alpha-quartz SiO2 (P3221), at 5 GPa / HSE06@PBE / calculated smallest valence-to-conduction band gap at the same k-point 8.121 eV; vs measured: SiO2 (P42/mnm) at ambient pressure: optical gap = 8.75 eV (single crystal, 290 K, optical absorption threshold)
monoclinic HfSiO₄ (C2/m, monoclinic), using the HfTiO₄ cell parameters / DFT (r2SCAN) / calculated energy gap 4.6 eV; vs measured: unstrained HfSiO4 (amorphous): band gap = 6.0 eV
Zr4CN3 (Cmmm), +1.5% biaxial strain in the (001) plane / MACE-MPA-0 (machine-learned potential) / strain-induced change in total energy 8.438 meV/atom / mean in-plane normal stress in the tension-positive convention 7.119 GPa
CuAu-ordered In₀.₅Ga₀.₅Sb (P4̄m2, tetragonal), ε_biax = +2% in the (001) plane / PET-OMAD-S+D3(BJ) (machine-learned potential) (remark: without LO-TO splitting) / highest Γ-point phonon frequency 205 cm-1
orthorhombic Mg₃CO (Cmme, orthorhombic), at a pressure of 8 GPa / MACE-MPA-0 (machine-learned potential) / volume per atom 13 Å3/atom
Ti3Mn3InSb (Amm2), +1.6% biaxial strain in the (001) plane / AM05 (remark: doubtful) / near-Fermi-level density of states (DOS, window half-width ≈ 0.2 eV) 0.874 states/eV per atom / spin polarisation in the vicinity of the Fermi level -12.22 % / maximum local spin moment 2.449 Bohr magnetons
trigonal In₂NP (P3m1, trigonal) / PET-OMAD-S (machine-learned potential) / wavenumber of the lowest-lying optical phonon at the Brillouin zone centre (negative if imaginary) 60.31 cm-1
monoclinic Zr₂N₂O (Pm, monoclinic) / MACE-MPA-0 (machine-learned potential) / volume per atom 12 Å3/atom
tetragonal ordered Ga₀.₅Al₀.₅Sb (P4̄m2, tetragonal), +3% [110] uniaxial strain / DFT (PBE) / wavenumber of the lowest-lying optical phonon at the Brillouin zone centre (negative if imaginary) 59.12 cm-1
Al3InN4 (R-3m), at 20 GPa / DFT (PBEsol) / volume per atom 9 Å3/atom
α-PbO / DFT (LDA) / highest Gamma-point phonon wavenumber of the calculated cell 423.6 cm-1
hexagonal Hg (P6/mmm, hexagonal), -1.6% [0001] uniaxial strain / DFT (LDA) (remark: doubtful) / near-Fermi-level density of states (DOS, window half-width ≈ 0.2 eV) 0.161 states/eV per atom